DFT results

compound	space group	theory	result	experiment
La2Mn3Sb3O14	C2/m	r2SCAN+U	magnetic polarization J 0.17 T	-
Ra2MgSb2	Ibam	r2SCAN+rVV10	main component Vzz of the EFG tensor at Sb -4.58 ×10²¹ V/m²; quadrupole asymmetry parameter for antimony 0.81; unsigned quadrupole coupling constant (QCC) of Sb 60.1 MHz; Sb NQR frequency ν_NQR (highest line) 16.4 MHz	-
CuGaBr4	P-42c	r2SCAN+rVV10	distance to the convex hull 0.0 meV atom⁻¹; atomisation energy per atom 2.94 eV/atom; ρ_calc 4.49 g cm⁻³	-
YNi2PaO6	P2_1/c	DFT-HSE06	theoretical Eg (direct) 4.22 eV; bandgap calculated with spin–orbit coupling (SOC) 4.14 eV	-
CuPtAsS2	Cmc2_1	DFT-r2SCAN	incompressibility 119 GPa	-
La2Pd3ZnGa4	P-4m2	DFT-r2SCAN	modulus of elasticity in shear 20.0 GPa; Young modulus 56.2 GPa; Poisson's ratio σ 0.41; ρ_calc 7.95 g cm⁻³; bulk modulus (K) 101 GPa; Ranganathan–Ostoja-Starzewski anisotropy index 2.9	-
Ta3Ru2	P4/mmm	DFT-r2SCAN	imaginary dielectric function ε2 (interband only) at 3 eV 23; imaginary dielectric function ε2 (interband only) at 5 eV 14	-
C3H13CaO11P	P2_1	r2SCAN+rVV10	volume 9.0 A^3/atom	volume = 9.31 Å³/atom (85 K, diffraction)